Within r2SCAN+D3, cyanospinel potassium tetracyanomercurate is found to have a stiffness matrix element C33 of 22.8 GPa, a stiffness matrix element C44 of 1.7 GPa and a stiffness matrix element C66 of 1.7 GPa.

B1 barium oxide was studied in DFT (PBE), where its stiffness matrix element C33 equals 116 GPa, its stiffness matrix element C44 equals 35.6 GPa and its stiffness matrix element C66 equals 35.6 GPa. In experiments on BaO (Fm-3m), the C44 is 35.5 GPa (single crystal, 293 K, ultrasonic).

cubic perovskite thallium manganese chloride was studied in revPBE, where its stiffness matrix element C33 equals 45.0 GPa, its stiffness matrix element C44 equals 14.5 GPa and its stiffness matrix element C66 equals 14.5 GPa.

hcp terbium was studied in r2SCAN meta-GGA, where its stiffness matrix element C33 equals 78.2 GPa, its stiffness matrix element C44 equals 25.0 GPa and its stiffness matrix element C66 equals 27.0 GPa. Experiment gives it a C33 of 74.39 GPa (α, close-packed hexagonal, single crystal, 300 K) and a C44 of 21.8 GPa (single crystal).

Within vdW-DF3-opt2, trichromium silicide (Cr$_{3}$Si) (space group Pm$\bar{3}$n, cubic) is found to have a stiffness matrix element C33 of 497 GPa, a stiffness matrix element C44 of 144 GPa and a stiffness matrix element C66 of 144 GPa. In the lab, it shows a C44 of 129 GPa.

YIG (YIG) was studied in DFT-LDA, where its stiffness matrix element C33 equals 270 GPa, its stiffness matrix element C44 equals 70.9 GPa and its stiffness matrix element C66 equals 70.9 GPa. Measurements on it find a C44 of 76.6 GPa (298 K, ultrasonic velocities).

Within PBE+D3, half-Heusler zirconium nickel tin (space group F$\bar{4}$3m, cubic) is found to have a stiffness matrix element C33 of 254 GPa, a stiffness matrix element C44 of 71.7 GPa and a stiffness matrix element C66 of 71.7 GPa.

Within optB88-vdW, chalcopyrite cadmium germanium arsenide is found to have a stiffness matrix element C33 of 70.9 GPa, a stiffness matrix element C44 of 36.2 GPa and a stiffness matrix element C66 of 34.2 GPa. In the lab, CdGeAs2 (I-42d) shows a C33 of 83.4 GPa (chalcopyrite, single crystal, 290 K, ultrasonic wave velocity), a C44 of 42.1 GPa (tetragonal, single crystal, 298 K) and a C66 of 40.8 GPa (tetragonal, single crystal, 298 K).